Formula; Space group; System; Theory; Remark; Result; experiment
WMoP2Cl2; P3m1; Se incorporated on the Cl sublattice (next to 3 Mo), 1/8 substitution; PBE+D3(BJ); -; substitutional energy 0.48 eV; -
Ba3GaN3; P63/m; (0001) surface, 8.5 Å film; PBE0@PBE; -; theoretical smallest direct gap 2.310 eV; -
ThTl3 (111) surface; Pm-3m; 5.5 Å thick layer; r2SCAN+SOC; -; work function Φ 3.63 eV; -
W2MoS3Se3; Cm; two-dimensional crystal, 2 ML; PBE+D3(BJ); -; "mean nearest-neighbour (NN) spacing 2.445 angstrom; thickness d from the bottommost to the topmost atom 9.795 angstrom; mean interlayer distance 6.307 angstrom"; -
tin(II) oxide; Pmn21; -; r2SCAN+rVV10; -; electron effective mass 0.34 m₀; -
hafnium titanate; I41md; -; RPBE; doubtful: it includes the strain energy of another functional's geometry; ΔHf -3.05 eV/atom; HfTiO4 (orthorhombic alpha-PbO2 type, disordered, Pbcn): formation enthalpy = -2034 kJ/mol, or -3.513 eV/atom (powder, 298 K, oxide-melt solution calorimetry with tabulated oxide enthalpies)
silicon(IV) oxide; P1; B incorporated on the Si sublattice (site 3 of 4), 1/16 substitution; DFT (PBE); -; "lattice parameter a 4.893 angstrom; unit-cell parameter b 7.073 angstrom; c lattice constant 7.176 angstrom; mean dopant-site bond length (CN = 4) 1.473 angstrom; change in average atomic volume -2.461 %"; -
ScVMnCo; P4mm; -; MACE-MPA-0 (machine-learned potential); -; volume per atom 13.6 Å³/atom; -
Mg3ZnO4; C2/m; Au substituting for Zn, 1 in 4; DFT (PBEsol); -; "total spin magnetic moment of the cell 1 μB; highest spin moment of any atom 0.478 μB"; -
TiSiC2; P63mc; -; DFT (PBEsol); doubtful: it includes the strain energy of another functional's geometry; ΔHf -0.08 eV/atom; -
GaAlS3 (010) surface; Cm; 5.4 Å thick layer; DFT (PBEsol); -; theoretical smallest direct gap 1.716 eV; -
CsCl-type ruthenium monoaluminide; -; neutral C interstitial defect, in the ruthenium-rich limit, using a cell of 32 atoms; DFT (PBE); -; formation enthalpy 1.18 eV; -
rock-salt lutetium monoselenide (110) surface; -; 7.8 Å thick layer; DFT (PBEsol); -; density of states within about 0.2 eV of the Fermi energy 0.508 states/eV per atom; -
InGa2P2As; Cm; -; LAK; -; "theoretical widest DOS gap near the Fermi level EF 1.838 eV; theoretical electronic gap between occupied and empty levels 1.838 eV"; -
CsIO3; R3m; N substituting for O, 1 in 27; DFT (PBEsol); -; "total spin magnetic moment of the cell 1 μB; highest spin moment of any atom 0.577 μB"; -
LiI; P63mc; neutral Li vacancy, under -1.2% of biaxial strain in the (0001) plane, 36-atom cell; DFT (PBE); -; "theoretical widest DOS gap near the Fermi level EF 4.322 eV; theoretical electronic gap between occupied and empty levels 0.000 eV"; LiI (P63mc): optical gap = 6.12 eV (film, exciton spectrum)